Simulation summary

Crystal	Symmetry	System	Functional	Calculated band gap [eV]	experiment
HfZrO4	Cmmm	+2.25% shear strain between [100] and [010]	GW (G0W0 from PBE)	5.2	-
hcp ruthenium	-	-3.6% biaxial strain in the (11-20) plane	WC	0.0	unstrained Ru (P63/mmc): band gap 0 eV (a metal, no gap)